Simulation summary

We ran PBEsol on BNO4 in I-4 and found that its calculated smallest direct gap is 6.473 eV. When SnSiO4 in Cmmm is calculated with vdW-DF, the calculated smallest direct gap is 1.293 eV. We ran r2SCAN on PbSi9 in I-4 (+5.4% shear strain between [110] and [001]) and found that its calculated smallest direct gap is 0.977 eV. We ran PBE+D3 on NaAsS2 in R-3m (at 4.5 GPa) and found that its calculated smallest direct gap is 1.662 eV. As measured, NaAsS2 (P21/c) at ambient pressure has a band gap of 2.23 eV. We ran HSE06 on NaLi5As2 in P3m1 and found that its calculated smallest direct gap is 1.940 eV. When a free-standing 2D crystal of SnGeBi4Te8 (+2% uniaxial strain in its plane, at right angles to a shortest lattice vector) is calculated with SCAN, the calculated smallest direct gap is 0.478 eV. We ran GW (G0W0 from PBE) on cubic strontium titanate (+2.4% biaxial strain in the (001) plane, other dimensions held) and found that its calculated smallest direct gap is 3.395 eV. Experimentally, unstrained SrTiO3 (perovskite, Pm-3m) has a smallest direct gap of 3.75 eV (ellipsometry). When ScAl3C3 in P63/mmc (+2.25% biaxial strain in the (0001) plane, other dimensions held) is calculated with HSEsol, the calculated smallest direct gap is 2.261 eV. We ran GW (G0W0 from PBE) on GaScN2 in P3m1 and found that its calculated smallest direct gap is 2.855 eV. We ran PBE on Pb2LiCsCl6 in P4/mmm and found that its calculated smallest direct gap is 2.262 eV. We ran r2SCAN on Ti2ZrHfO8 in P2 and found that its calculated smallest direct gap is 3.228 eV. When In2ScLaO6 in P-3m1 is calculated with WC, the calculated smallest direct gap is 2.072 eV. When MoW3O12 in P4 (-2% uniaxial strain along [001]) is calculated with PBE0@PBE, the calculated smallest direct gap is 2.910 eV. We ran HSE06 on half-Heusler SnPdZr (-0.75% biaxial strain in the (111) plane) and found that its calculated smallest direct gap is 1.385 eV. When Mg3PAs in Cmme (+1.2% uniaxial strain along [001]) is calculated with HSE06, the calculated smallest direct gap is 1.249 eV. We ran HSE06 on InScO3 in P3m1 and found that its calculated smallest direct gap is 3.661 eV.